AlMoO(PO4)2 (P4/ncc): theory against experiment

### Volume
| source | value | notes |
|---|---|---|
| r²SCAN+U | 13.01 Å³/atom | calculated |
| experiment | 12.96 Å³/atom | diffraction |